monoclinic Sr3YFe2O8 (Cm) by r2SCAN+U -> 4d-projected electron count per Y site in the occupied bands 1.2, centroid of the occupied Y 4d PDOS (E_VBM = 0) -2.65 eV, 3d-projected electron count per Fe site in the occupied bands 5.6, centroid of the occupied Fe 3d PDOS (E_VBM = 0) -6.06 eV, 2p-projected electron count per O site in the occupied bands 5.2, centroid of the occupied O 2p PDOS (E_VBM = 0) -2.54 eV
orthorhombic OsOF3 (Cmcm) by r2SCAN+rVV10 shifted to the HSE06 gap -> n∞ 2.71, electronic contribution to the dielectric constant 7.33, refractive index n (λ = 589 nm) 3.40, birefringence in the long-wavelength limit 1.365, birefringence value (Δn) at λ = 589 nm 2.558, photon energy hν at the 1 per micron onset of direct absorption 2.54 eV
tetragonal CrCo2GaC (P4/mmm) by DFT (r2SCAN) -> formation energy 0.0 eV atom⁻¹
G-phase Zr6Co7Al16 by DFT (r2SCAN) -> shear modulus G 100 GPa, E-modulus 242 GPa, Poisson's ratio 0.21, ρ 5.34 g/cc, K 138 GPa, universal elastic anisotropy (AU) 0.08
rhombohedral RbLi6NpO6 (R-3m) by r2SCAN+U -> mean net atomic charge of Rb from Bader analysis 0.78 e, mean net atomic charge of Li from Bader analysis 0.88 e, mean net atomic charge of Np from Bader analysis 2.63 e, mean net atomic charge of O from Bader analysis -1.45 e
triclinic RbAuI6 (P-1) by r2SCAN+rVV10 -> elastic stiffness C45 3.5 GPa, elastic stiffness C46 -0.3 GPa, elastic stiffness C56 2.9 GPa
tetragonal SrPdAs (I41md) by DFT (r2SCAN) -> Pd–As nearest-neighbor distance 2.49 Å, Sr–As nearest-neighbor distance 3.30 Å
orthorhombic Ba3Pt2Sb3 (Cmcm) by r2SCAN+rVV10 -> real dielectric function ε1(633 nm) 6.7, ε″(633 nm) 7.2
orthorhombic Pu2SeS2 (Immm) by r2SCAN+rVV10 shifted to the HSE06 gap -> computed offset of the absorption onset above the band gap 0.03 eV, photon energy hν at the 10 per micron onset of direct absorption 2.33 eV, linear absorption coefficient (direct transitions, 589 nm) 7.5 per μm, theoretical maximum power conversion efficiency of a 0.5 μm thick solar cell from direct absorption 22.6 %
orthorhombic BaYZn3CoO7 (Cmc21) by r2SCAN+U shifted to the HSE06 gap -> n∞ 1.94, electronic contribution to the dielectric constant 3.76, refractive index n (λ = 589 nm) 2.00, birefringence in the long-wavelength limit 0.022, birefringence value (Δn) at λ = 589 nm 0.026, Abbe value 19
orthorhombic La4PdSi3 (Pmm2) by DFT (r2SCAN) -> mean net atomic charge of La from Bader analysis 1.26 e, mean net atomic charge of Pd from Bader analysis -1.41 e, mean net atomic charge of Si from Bader analysis -1.22 e
orthorhombic Ca3GeO4Cl2 (Pnma) by DFT (r2SCAN) -> electric field gradient Vzz at Ge -4.46 ×10²¹ V/m², EFG asymmetry parameter η at the Ge site 0.33, Ge quadrupolar coupling magnitude 21.1 MHz, highest NQR transition frequency for Ge 3.49 MHz, electric field gradient Vzz at Cl -3.80 ×10²¹ V/m², EFG asymmetry parameter η at the Cl site 0.33
orthorhombic FrCeCdTe3 (Cmcm) by r2SCAN+rVV10 -> m*_DOS (electrons) 23 mₑ, effective density of states at the conduction band edge at 300 K 2.7e+21 cm^-3, energy separation to the next conduction band of the same spin 0.00 eV, hole DOS mass mdh 28 mₑ, 300 K effective density of valence-band states NV 3.7e+21 cm^-3, spacing between the uppermost valence band and the next one of like spin 0.00 eV
hexagonal Ti6PdSe2 (P-62m) by DFT (r2SCAN) -> absorptive part of the interband relative permittivity at 0.5 eV 83, absorptive part of the interband relative permittivity at 0.75 eV 60, absorptive part of the interband relative permittivity at 1 eV 37, absorptive part of the interband relative permittivity at 1.25 eV 46, absorptive part of the interband relative permittivity at 1.5 eV 32, absorptive part of the interband relative permittivity at 2 eV 23
orthorhombic Ni3CrSe2S2 (Cmm2) by DFT (r2SCAN) -> shear modulus G 21.3 GPa, E-modulus 56.0 GPa, Poisson's ratio 0.31, ρ 5.07 g/cc, K 49.2 GPa, universal elastic anisotropy (AU) 1.2
Sc4Nb2Si3C3 (C2/c) by DFT (r2SCAN) -> electric field gradient Vzz at Nb 2.05 ×10²¹ V/m², EFG asymmetry parameter η at the Nb site 0.52, Nb quadrupolar coupling magnitude 15.9 MHz, highest NQR transition frequency for Nb 2.58 MHz
monoclinic Cs2Sr2NpO6 (C2/m) by r2SCAN shifted to the HSE06 gap -> n∞ 1.78, electronic contribution to the dielectric constant 3.16, refractive index n (λ = 589 nm) 1.81, birefringence in the long-wavelength limit 0.060, birefringence value (Δn) at λ = 589 nm 0.064, Abbe value 38
Hf3TiRh2 (P4mm) by DFT (r2SCAN) -> elastic stiffness C11 236 GPa, elastic stiffness C12 125 GPa, elastic stiffness C13 126 GPa, elastic stiffness C33 211 GPa, elastic stiffness C44 80.8 GPa, elastic stiffness C66 71.0 GPa
CaGaNbO5 (C2/c) by r2SCAN shifted to the HSE06 gap -> photon energy hν at the 1 per micron onset of direct absorption 4.89 eV, computed offset of the absorption onset above the band gap 0.34 eV, photon energy hν at the 10 per micron onset of direct absorption 5.31 eV, linear absorption coefficient (direct transitions, 589 nm) 0.00 per μm, theoretical maximum power conversion efficiency of a 0.5 μm thick solar cell from direct absorption 0.0 %
monoclinic SrIn2Ge (P21/m) by DFT (r2SCAN) -> average QTAIM atomic volume of Sr 21.9 Å³, average QTAIM atomic volume of In 31.0 Å³, average QTAIM atomic volume of Ge 29.1 Å³
tetragonal La2ScRh4As3 (P-4m2) by DFT (r2SCAN) -> real dielectric function ε1(633 nm) 7.4, ε″(633 nm) 16
rhombohedral Ca4RhPd2 (R-3m) by DFT (r2SCAN) -> electronic density of states at the Fermi level N(EF) 0.31 per eV per atom
SrCu3Pd4O12 (Im-3) by r2SCAN+U -> on-site magnetic moment m_Cu 0.63 μ_B, on-site magnetic moment m_Pd 0.07 μ_B, on-site magnetic moment m_O 0.07 μ_B
FeCoRh2 (I-4m2) by DFT (r2SCAN) -> unscreened free-carrier plasma energy ħω_p 4.63 eV, minimum Drude plasma frequency over polarization directions 4.31 eV, lowest bulk plasmon energy 23.78 eV, plasmonic quality factor −ε1/ε2 at 633 nm 0.10, fraction of incident sunlight absorbed by an opaque specimen 33 %, T_vis of a 10 nm film 12 %
Ge2TeSe (Pmc21) by r2SCAN+rVV10 -> slope of Eg versus pressure 5.1 meV/GPa, computed volume deformation potential of the band gap aV -0.16 eV, K 30.9 GPa [observed: Ge2TeSe (alloy, R3m): bulk modulus = 43 GPa (synchrotron powder XRD in a diamond anvil cell)]
Al2SnO4 (Ama2) by DFT (r2SCAN) -> hole eff. mass (c direction) 2.0 mₑ, effective hole mass parallel to b 2.5 mₑ, hole eff. mass (a direction) 5.6 mₑ
Y2MnO4(AsO4) (I-4m2) by r2SCAN+U -> m*_DOS (electrons) 12 mₑ, effective density of states at the conduction band edge at 300 K 1.1e+21 cm^-3, energy separation to the next conduction band of the same spin 0.41 eV, effective mass (holes) 16 mₑ, hole DOS mass mdh 10 mₑ, 300 K effective density of valence-band states NV 8.5e+20 cm^-3
Ac3Cu2MnO9 (P-3m1) by r2SCAN+U -> total magnetic moment per atom 0.0 μB per atom
monoclinic Hf3CoTe (P21/m) by DFT (r2SCAN) -> Fermi-level DOS including spin-orbit effects 0.78 per eV per atom
cubic Ba4SrSb3O12 (Im-3m) by DFT (r2SCAN) -> elastic stiffness C11 248 GPa, elastic stiffness C12 66.8 GPa, elastic stiffness C44 63.5 GPa
orthorhombic CsAuPaTe3 (Cmcm) by r2SCAN+rVV10 -> mean net atomic charge of Cs from Bader analysis 0.77 e, mean net atomic charge of Au from Bader analysis -0.40 e, mean net atomic charge of Pa from Bader analysis 1.91 e, mean net atomic charge of Te from Bader analysis -0.76 e
monoclinic C14H9CuNO5 (P21) by r2SCAN+rVV10 -> formation energy -0.3 eV atom⁻¹